When ordered ScTa0.5Nb0.5N2 (R3m) (1 + 1 superlattice) is calculated with TPSS, the DOS within ~0.4 eV of EF is 0.087 states/eV per atom.
We ran PET-MAD-S 1.6 (machine-learned potential) on PdCu4Au2 (P-4m2) and found that its C44 is 54.93 GPa, its Poisson's ratio (Hill) is 0.363, its isotropic aggregate VP is 3.846 km/s, its isotropic aggregate VS is 1.784 km/s and its elastic Debye temperature θD is 243.9 K.
We ran r2SCAN+D3(BJ) on ordered Hf0.5Ti0.5Br1.5Cl1.5 (P-31m) (2 + 2 superlattice) and found that its formation energy per atom is -1.86 eV atom⁻¹.
When AgYSi (P63/mmc) is calculated with AM05, the atomic volume is 20.0 Å^3/atom.
We ran r2SCAN on BiIn8Sb (P-3m1) (2 + 2 superlattice) (remark: doubtful: differences from other cells or methods may come from unequal k-meshes, smearings or other settings) and found that its crystal density is 7.556 g/cm³, its mean nearest-neighbour distance is 3.369 Å, its unit-cell parameter a is 3.373 Å, its cell parameter along the c axis is 55.73 Å, its mean interatomic distance between bismuth and its 12 nearest neighbouring atoms is 3.423 Å and its mean interatomic distance between antimony and its 12 nearest neighbouring atoms is 3.373 Å.
When ordered TiTaGe0.5Si0.5 (P4mm) is calculated with r2SCAN, the atomic volume is 15.9 Å^3/atom.
As measured, MnSe (Fm-3m) has a volume of 20.66 Å³/atom (diffraction). When alpha-manganese(II) selenide (Fm-3m) is calculated with PBEsol (remark: not the ground state), the atomic volume is 17.9 Å^3/atom.
When ordered Mg0.75Zn0.25Se (P-43m) is calculated with PET-MAD-S 1.6 (machine-learned potential), the atomic volume is 25.4 Å^3/atom.